First-principles data

KOs2O6 [C2/m]
functional: DFT (PBE)
largest local moment: 0.16 μ_B
μ_0M_s: 0.00 T
lowest energy among non-FM spin configurations, referenced to FM: -1 meV per magnetic atom

NbTaCr2O8 [No. 44]
functional: DFT (PBEsol)
total magnetic moment per atom: 0.00 μB per atom

kyawthuite (BiSbO4) [C2/c]
functional: HSE06 hybrid DFT
theoretical lowest direct bandgap: 4.42 eV

Li4Sn [R-3m]
functional: DFT (PBEsol)
total magnetic moment per atom: 0.00 μB per atom

BiF5 [No. 71]
functional: r²SCAN+D4
cell volume per atom: 18.6 Å³/atom
expt.: BiF5 (I4/m): volume = 15.26 Å³/atom (diffraction)

AgNaF3 [No. 62]
functional: r2SCAN meta-GGA
theoretical lowest direct bandgap: 0.52 eV

CoNa2GeO4 [No. 7]
functional: r²SCAN+U
remark: the magnetic order is undecided
total magnetic moment per atom: 0.38 μB per atom

Ni2ZrLiH6 [No. 123]
functional: DFT (PBEsol)
total magnetic moment per atom: 0.00 μB per atom

CuLa2RbS6 [No. 12], gap: HSE06, wavelength: 589, thickness: 500
functional: r²SCAN+rVV10
theoretical Kane energy parameter of the lowest vertical band-to-band transition: 0.05 eV

W2BaNa2O8 [No. 148]
functional: r2SCAN meta-GGA
E_form: -2.53 eV per atom

Na4Mg(CN2)3 [Im-3m]
functional: the RPA on the volume (on PBEsol's orbitals)
RPA equilibrium volume: 11.76 Å³/atom

YGdI6 [No. 146]
functional: r²SCAN+rVV10
largest local moment: 7.01 μ_B
μ_0M_s: 0.24 T
lowest energy among non-FM spin configurations, referenced to FM: 0.0 meV per magnetic atom

BaSi3P2Se4 [No. 5]
functional: HSE06 hybrid DFT
theoretical lowest direct bandgap: 2.69 eV

wolframite-type TaGaO4 [No. 13]
functional: r2SCAN meta-GGA
ε_elec from r2SCAN: 4.63

VCaNaO4 [No. 63]
functional: r2SCAN meta-GGA
theoretical lowest direct bandgap: 4.11 eV

cooperite (PtS)
functional: r²SCAN+D4
cell volume per atom: 18.5 Å³/atom
expt.: volume = 18.36 Å³/atom (diffraction)